First-principles data

Within rev-vdW-DF2, ZnPbS2 in P4mm, no. 99 (at 2 GPa) (remark: doubtful) is found to have a density of states within about 0.2 eV of the Fermi level of 0.140 states/eV per atom.
silicon(IV) oxide (SiO2) in C222_1, no. 20 was studied in WC, where its volume equals 15.6 Å³/atom. In the lab, it shows a volume of 15.08 Å³/atom (diffraction).
HfZr2TiO8 in C222 (+3% biaxial strain in the (001) plane, other dimensions held) was studied in LAK (remark: doubtful), where its hole mass (harmonic mean over directions) equals 3.602 m_e.
Within SevenNet-0 (machine-learned potential), Mn3RhN in Pm-3m, no. 221 (+1.2% biaxial strain in the (001) plane) is found to have a volume of 12.0 Å³/atom.
Within LDA+SOC, a sheet of TiSSe is found to have a work function of 5.73 eV.
rutile germanium(IV) oxide was studied in RPBE, where its bulk modulus equals 193 GPa. As measured, it has a bulk modulus of 250 GPa (rutile type).
Within PW91, Sr2SeSO2 in R3m, no. 160 is found to have a calculated smallest direct gap of 0.603 eV.
Within PBEsol, TiCo6Ge3Si3 in P3m1, no. 156 (-3% biaxial strain in the (0001) plane) is found to have a magnetic moment of 0.03 μB/atom.